The (101) surface of trirutile Li2GeF6 (d_slab = 8.1 Å) was studied in HISS, where its calculated direct gap Eg,dir equals 10.15 eV. The (001) surface of BaH4O2Br2 (C2/c) (3.8 Å film) was studied in r2SCAN-L, where its calculated direct gap Eg,dir equals 4.647 eV. The (10-10) surface of 2H-CuAlO2 (P63/mmc) (7.4 Å film) was studied in r2SCAN+D3(BJ), where its calculated direct gap Eg,dir equals 2.485 eV. The (11-20) surface of CsZnInCl6 (P312) (d_slab = 12.9 Å) was studied in HSE06 hybrid DFT, where its calculated direct gap Eg,dir equals 4.926 eV. Within HSE06 hybrid DFT, the (100) surface of BaIn2Te4 (I422) (d_slab = 16.9 Å) is found to have a calculated direct gap Eg,dir of 1.911 eV. A (001) film of CsNaZnS2 (about 8 Å thick (on the ordered crystal's own axes)) was studied in HSEsol, where its calculated direct gap Eg,dir equals 3.035 eV. Within HSE06+D3(BJ), an atomically thin sheet of InGa2TeSe2 (Cm) (2 layers thick) is found to have a calculated direct gap Eg,dir of 1.817 eV. Within HSE06 hybrid DFT, the (001) surface of Li2TeS3 (P2_1/c) (d_slab = 3.8 Å) is found to have a calculated direct gap Eg,dir of 2.869 eV. In the lab, bulk Li2TeS3 (P21/c) shows a band gap of 1.95 eV (powder, diffuse reflectance).